[GGA-PBEsol] Ni2In3Co2 [R3m]: calculated energy band gap = 0.0 eV
[r²SCAN] zirconium orthogermanate [R-3m]: atomic volume = 10 Å3/atom; vs measured: ZrGeO4 (I41/a): volume = 10.41 Å³/atom (diffraction)